zinc-blende AlP (space group F-43m)
functional: PBE0
theoretical lowest direct band-gap energy E_dir: 5.116 eV
experiment: smallest direct gap 3.6 eV (cubic, 4.2 K, at Γ point)

ordered InSe0.75S0.25 (space group P3m1)
functional: LDA
wavenumber of the lowest-lying optical phonon at the Brillouin zone centre (negative if imaginary): 21.83 1/cm

Au4N3Cl3 (space group C2)
functional: r2SCAN
theoretical energy band gap: 0.6 eV

lithium palladium oxide (Li2PdO2) (space group Immm)
functional: GW (G0W0 from PBEsol)
theoretical energy band gap: 3.0 eV

arsenic(III) telluride (As2Te3) (space group C2/m)
functional: r2SCAN+rVV10
wavenumber of the lowest-lying optical phonon at the Brillouin zone centre (negative if imaginary): 38.53 1/cm

ZrHf2SSe5 (space group P3m1)
functional: HSE06@PBE
theoretical energy band gap: 1.1 eV

B2 RuSc (space group Pm-3m)
functional: PBE
DOS near E_F (about ±0.2 eV): 0.954 states/eV per atom
mean carrier speed at the Fermi energy: 5.012 10⁵ m/s

Hf3TiO8 (space group I-42m)
functional: r2SCAN
cell volume per atom: 11 A^3/atom

In4Ga3Sb7 (space group R3m), R3m order with 14% unlike pairs
functional: PET-OMAD-S (machine-learned potential)
cell volume per atom: 32 A^3/atom

Pt2Bi3 (space group P63/mmc)
functional: PET-OMat-S (machine-learned potential)
cell volume per atom: 26 A^3/atom

cubic CaTlF3, with the lattice vectors of CsCaF3
functional: PBEsol
wavenumber of the lowest-lying optical phonon at the Brillouin zone centre (negative if imaginary): -60.80 1/cm

In2PBr (space group R3m)
functional: PBE+D3(BJ)
remark: without LO-TO splitting
highest optical phonon frequency at Γ: 328 1/cm

intermetallic FePt2Mn (space group Pmmm), -3% [010] uniaxial strain
functional: PBEsol
magnetization M: 0.0 μB per atom

low cristobalite (silicon dioxide), +2.4% [100] uniaxial strain
functional: PBEsol
theoretical lowest direct band-gap energy E_dir: 5.513 eV
experiment: unstrained SiO2 (P42/mnm): optical gap 8.75 eV (single crystal, 290 K, optical absorption threshold)

PtZrTiS6, sheet
functional: PBEsol
E_vac − E_CBM: 5.3 eV

SnGe2SiO8 (space group Immm)
functional: PBEsol
cell volume per atom: 10 A^3/atom